First-principles data

Within PET-OMAD-S (machine-learned potential), ordered W0.5Mo0.5Si2 in Cmmm, #65 (-1.5% biaxial strain in the (100) plane) is found to have a volume of 13 Å³/atom.
LaCu2 in P6/mmm, #191 (at 6 GPa) was studied in DFT-PBEsol, where its change in volume equals -7.091 %.
KBiSn2O6 in Amm2 was studied in HSE06@PBE, where its calculated smallest direct gap equals 3.383 eV.
PbCaTiZrO6 in F-43m, #216 was studied in DFT-r2SCAN (remark: doubtful), where its hole mass (harmonic mean over directions) equals 1.480 m_e.
ordered Zn0.25Cd0.75S0.75Se0.25 in P1, #1 was studied in SevenNet-0+D3(BJ) (machine-learned potential), where its volume equals 25 Å³/atom.
PdInSn in Amm2, #38 (on the lattice of CuInSn) was studied in DFT-PBEsol, where its mean Fermi velocity equals 8.110 10⁵ m/s.
hexagonal InGaO3 in P6_3/mmc, #194 was studied in DFT-PBE, where its hole mass (harmonic mean over directions) equals 1.622 m_e.
Within DFT-PBEsol, ordered Hf0.5Zr0.5W0.5Mo1.5 in R3m, #160 (-3% biaxial strain in the (0001) plane) is found to have a volume of 17 Å³/atom.
Within rSCAN, a sheet of InSe (+2.4% biaxial strain in its plane) (remark: doubtful) is found to have a hole mass (harmonic mean over directions) of 2.521 m_e.
indium(III) oxide in Pnma, #62 was studied in SevenNet-0 (machine-learned potential), where its volume equals 13 Å³/atom. In experiments on In2O3 (R-3c), the volume is 12.61 Å³/atom (diffraction).
Within DFT-PBEsol, Au2P3 in C2/m (+4.5% uniaxial strain along [001]) is found to have an energy relative to the unstrained cell of 7.299 meV/atom and a uniaxial stress, positive in tension of 2.850 GPa.
InB3P2Sb2 in R3m, #160 was studied in DFT-r2SCAN, where its volume equals 18 Å³/atom.
Within MACE-MPA-0 (machine-learned potential), Re3Ir5 in Pmm2, #25 is found to have a volume of 15 Å³/atom.
Within Stillinger-Weber (force field), HgZn2Te3 in P6_3mc, #186 is found to have a lowest optical phonon at the zone centre (negative if imaginary) of 20.90 cm⁻¹.
SnWO5 in Pm (+2.25% biaxial strain in the (010) plane, other dimensions held) was studied in PBE0@PBE, where its calculated band gap equals 3.4 eV.
B2 ZrRu (at 10 GPa) was studied in DFT-PBEsol, where its volume equals 16 Å³/atom. Experiment gives ZrRu (Pm-3m) at ambient pressure a volume of 17.21 Å³/atom (diffraction).
Within MACE-MPA-0 (machine-learned potential), moissanite-6H (silicon carbide) (started as P63mc) is found to have an energy of formation of -0.3 eV/atom. Measurements on SiC (P63mc) find a formation enthalpy of -65.2 kJ/mol (6H, 298 K).
strontium indium sulfide in Cccm, #66 (+1.5% shear strain between [010] and [100]) was studied in PET-OMat-S (machine-learned potential), where its energy relative to the unstrained cell equals 0.301 meV/atom and its shear stress equals 0.238 GPa.
scandia in R-3c, #167 was studied in DFT-PBEsol, where its lattice constant a equals 5.312 Å, its lattice constant c equals 14.13 Å, its density equals 3.980 g/cm³, its mean distance to the nearest neighbour equals 2.056 Å and its shortest distance from Sc to another atom equals 2.056 Å. When Sc2O3 (Ia-3) is measured, the density is 3.84 g/cm³ (ceramic, 298 K).
Within DFT-r2SCAN, PtBiSb in R3 (-1% biaxial strain in the (0001) plane) is found to have a calculated band gap of 0.0 eV.
Within SevenNet-l3i5 (machine-learned potential), Li2TaNbO6 in C2 (-0.5% uniaxial strain along [001]) is found to have a volume of 13 Å³/atom.
Within LAK, CrVCN in P4/mmm (on the lattice of CrTiCN) is found to have a density of states within about 0.2 eV of the Fermi level of 0.503 states/eV per atom, a mean Fermi velocity of 4.161 10⁵ m/s, a spin polarisation near the Fermi level of -15.40 % and a largest spin moment on one atom of 2.387 μB.
Within HSE06@PBE, ReO3-type tungsten(VI) oxide is found to have a calculated smallest direct gap of 3.205 eV. In experiments on WO3 (P21/c), the smallest direct gap is 3.5 eV (direct optical gap, photoelectrochemical).
V11MnB6C2 in P2/m, #10 was studied in DFT-PBE, where its volume equals 10 Å³/atom.
KMo3S3 in P6_3/m, #176 (-1.5% biaxial strain in the (0001) plane) was studied in DFT-PBEsol, where its volume equals 20 Å³/atom.
Within GFN1-xTB (tight binding), hexagonal gallium(III) nitride (+1% uniaxial strain along [1-100]) is found to have a volume of 13 Å³/atom. Experimentally, unstrained GaN (P63mc) has a volume of 11.52 Å³/atom (diffraction).
Within DFT-PBE, RuCrN2 in P3m1, #156 is found to have a net moment of 0.5 μB/atom.
Within HSE06@PBE, a two-dimensional crystal of ordered In0.5Ga0.5S is found to have a calculated band gap of 3.0 eV.
Within DFT-PBE, ordered In0.2Ga0.6Al0.2P in R3m, #160 is found to have a mean electron mass of 0.12 m_e.
A sheet of SnSSe was studied in DFT (LDA), where its electron affinity equals 5.4 eV.
ordered MoS1.5Se0.5 in P3m1, #156 was studied in DFT (LDA) (remark: doubtful: it includes the strain energy of another functional's geometry), where its energy of formation equals -1.0 eV/atom.
Within rev-vdW-DF2, ordered W0.5Mo0.5Se0.5Te1.5 in P-3m1, #164 is found to have a volume of 24 Å³/atom.